First-principles data

We ran HSE06 on K2AgAuZrS4 (C222) and found that its calculated band gap is 2.45 eV.
When neutral As on the Bi site in strontium bismuth arsenide (SrBiAs) (#63) (30-atom supercell, referenced to the pure elements) is calculated with LDA (remark: doubtful: it includes the strain energy of another functional's geometry), the formation energy is 0.17 eV.
When a (100) slab of hafnium iridium silicide (Hf2IrSi2) (#127) (film thickness 9.3 Å) is calculated with r2SCAN+SOC, the calculated band gap is 0.00 eV.
We ran PET-OMat-S (machine-learned potential) on Cu substituting for Mg in MgIn2GeN4 (#121) (1 out of 5) and found that its substitution energy is 3.43 eV.
When a (010) slab of zirconium titanium nitride (Zr2TiN2) (#12) (film thickness 4.6 Å) is calculated with r²SCAN, the surface energy is 1.68 J/m².
When scandium indium nitride (ScInN2) (#26) is calculated with TASK, the hole mass (harmonic mean over directions) is 1.619 m_e.
When a neutral Rh-site vacancy in YRh2Zn3 intermetallic (#191) (36-atom supercell) is calculated with PBEsol, the density of states within about 0.4 eV of the Fermi level is 0.601 states/eV per atom.
When a (010) slab of TiRh6Al5 intermetallic (#65) (film thickness 6.3 Å) is calculated with LDA (remark: doubtful: it includes the strain energy of another functional's geometry), the surface energy is 2.14 J/m².
We ran HSE06 on a (010) slab of silver indium hafnium sulfide (AgInHfS3) (#63) (film thickness 15.0 Å) and found that its calculated smallest direct gap is 1.093 eV.
When a (010) slab of PdZn5 intermetallic (#38) (film thickness 5.6 Å) is calculated with PBEsol, the surface energy is 1.08 J/m².
We ran PET-OMAD-S (machine-learned potential) on strontium gold germanide (Sr3Au2Ge2) (#12) and found that its formation energy is -0.66 eV per atom.
When a neutral Si vacancy in YCuSi (P4/nmm) (24-atom cell, from the pure elements) is calculated with optPBE-vdW (remark: doubtful: it includes the strain energy of another functional's geometry), the formation energy is 2.60 eV.
We ran r²SCAN on a (10-10) slab of hafnium osmium arsenide (HfOsAs) (#189) (film thickness 11.3 Å) and found that its density of states within about 0.2 eV of the Fermi level is 0.444 states/eV per atom.
We ran PBEsol on MnAl2 intermetallic (#70) and found that its net magnetic moment is 0.33 μB per atom.
We ran r2SCAN+rVV10 on Fe2Ru3CoAl6 intermetallic (#38) (remark: doubtful: it includes the strain energy of another functional's geometry) and found that its energy of mixing from Fe5CoAl6 and Ru5CoAl6 in the Cmmm structure is -25.72 meV/atom.
We ran BEEF-vdW on Sn substituting for Ag in chalcopyrite silver thioaluminate (1 out of 8) (remark: doubtful) and found that its net spin moment of the cell is 0.334 μB and its largest spin moment on one atom is 0.094 μB.
When As substituting for Si (3-fold site) in hafnium copper silicide (Hf3Cu4Si4) (#12) (1 out of 12) is calculated with r²SCAN, the lattice constant a is 7.467 Å, the lattice constant b is 12.95 Å, the lattice constant c is 3.887 Å, the mean distance from the doped site to its 3 nearest neighbours is 2.480 Å and the change in volume per atom is 0.540 %.
When Ni2AuZn intermetallic (#119) is calculated with SevenNet-l3i5 (machine-learned potential), the volume is 13.5 Å³ per atom.
When the (0001) surface of MnPt3 (P63/mmc) (4.5 Å film) is calculated with PBEsol+DMFT, the calculated band gap is 0.00 eV.
We ran PBEsol+DMFT on neutral Hf on the Nb site (site 1 of 2) in hafnium niobium vanadium nitride (HfNb2VN4) (#156) (32-atom supercell) and found that its largest lasting moment of a d shell in the paramagnet is 0.180 μB and its largest instantaneous moment of a d shell is 1.726 μB.
We ran B3PW91 on Ce substituting for Gd (site 2 of 3) in monoclinic gadolinium sesquioxide (#12) (1 out of 12) and found that its calculated widest gap near the Fermi level is 3.092 eV, its net spin moment of the cell is 78 μB and its largest spin moment on one atom is 6.839 μB. In the lab, Gd2O3 (C2/m) shows an optical gap of 5.1 eV (roughly, at an unstated temperature, by electron energy-loss spectroscopy, on a thinned polycrystal).
When Bi substituting for Si in Ca3SiO (Imma) (1 in 8) is calculated with PBEsol (remark: doubtful), the substitution energy is -0.79 eV.
We ran MACE-MPA-0 (machine-learned potential) on a (110) slab of Hf3Au5 intermetallic (#123) (film thickness 12.4 Å) and found that its surface energy is 1.10 J/m².
We ran vdW-DF on W2S3Se (#11) and found that its calculated smallest direct gap is 1.597 eV.